Calculated properties

With PET-OMat-S (machine-learned potential), we obtain for CoHf2Rh (P4/mmm, No. 123) a V/N of 16.5 Å³/atom.

Calculations on FeMnNi3Pt3 (C2/m, No. 12) with GGA-PBEsol yield a V/N of 12.7 Å³/atom.

With MS-B86bl, we obtain for fluorite-type SnO2 (Fm-3m) a V/N of 11.1 Å³/atom. Measurements on SnO2 (P42/mnm) find a volume of 11.92 Å³/atom (diffraction).

Calculations on InMgNiPt (F-43m, No. 216) (+1% [111] uniaxial strain) with GGA-PBEsol yield a V/N of 15.5 Å³/atom.

With GGA-PBEsol, we obtain for PdNi3 (C2/m) (spins ferromagnetic) a V/N of 11.6 Å³/atom.

Calculations on HfSe8TiZr2 (C2, No. 5) with r2SCAN+D3(BJ) yield a V/N of 24.5 Å³/atom.

Calculations on Zr2Ta5 (I4/mmm) with GGA-PBEsol yield a V/N of 18.9 Å³/atom.

Calculations on Ga2MgN4Sn (Pmm2, No. 25) with PET-MAD-S 1.6 (machine-learned potential) yield a V/N of 12.1 Å³/atom.